Computed values

monoclinic Mg₃CdZn₂O₆ (Cm, no. 8), under biaxial strain of -1% in the (001) plane / PBE (remark: doubtful) / reciprocal of the direction-averaged inverse hole effective mass: 0.997 m_0
hexagonal ScN (P6̄m2, no. 187) / PBEsol / ΔE relative to P63/mmc: 384.4 meV/atom
orthorhombic TaNbV₂N₄ (Pmm2, no. 25), under biaxial strain of +3% in the (001) plane / PBEsol / calculated electronic band gap: 0.00 eV
β-Ga2O3 (C2/m) / GFN1-xTB (tight binding) / volume: 11.2 A^3/atom; vs lab value: volume = 10.44 Å³/atom (273 K, diffraction)
trigonal In₆SbAs₅ (P3m1, no. 156), uniaxial strain ∥ [0001]: -3% / PBEsol / elastic strain energy: 7.211 meV/atom / uniaxial normal stress (compression negative): -2.506 GPa
cubic perovskite RbPbCl3 (Pm-3m) / GLLB-SC / reciprocal of the direction-averaged inverse hole effective mass: 0.232 m_0
GeMoO3, sheet / PBEsol / calculated electronic band gap: 0.00 eV
Pb3Sn (P-4m2) / PBE / DOS within ~0.2 eV of EF: 0.274 states/eV per atom
NiAs-type MnSe (P6₃/mmc, no. 194), under biaxial strain of +1% in the (0001) plane / LDA / volume: 17.5 A^3/atom; vs lab value: unstrained MnSe (P63mc): volume = 24.70 Å³/atom (diffraction)
Mn2PtNi5 (Pmmm) / PET-OMat-S (machine-learned potential) / B0: 175 GPa
monoclinic K₂PdNi₃O₆ (C2/m, no. 12) / PBE+U / lattice constant a: 10.46 Å / b lattice parameter: 6.079 Å / unit cell dimension c: 7.076 Å / ∠(a, c) of the conventional cell: 119.4 °
monoclinic Ge₂Sb₂Te₅ (Cm, no. 8), uniaxial strain ∥ [010]: +1.2% / SevenNet-0 (machine-learned potential) / volume: 33.1 A^3/atom
orthorhombic YGa₂N₃ (Immm, no. 71) / PBEsol / lowest q = 0 optical phonon frequency ν_opt (minus sign if imaginary): -253.4 1/cm
tetragonal CoNb₂O₆ (P4₂/mnm, no. 136) / PBEsol / magnetic moment per atom: 0.33 μB/atom
trigonal InAl₂P₂Sb (P3m1, no. 156) / HSE06 / calculated smallest valence-to-conduction band gap at the same k-point: 1.281 eV
cubic CdTaO₃ (Pm3̄m, no. 221) / vdW-DF / B0: 188 GPa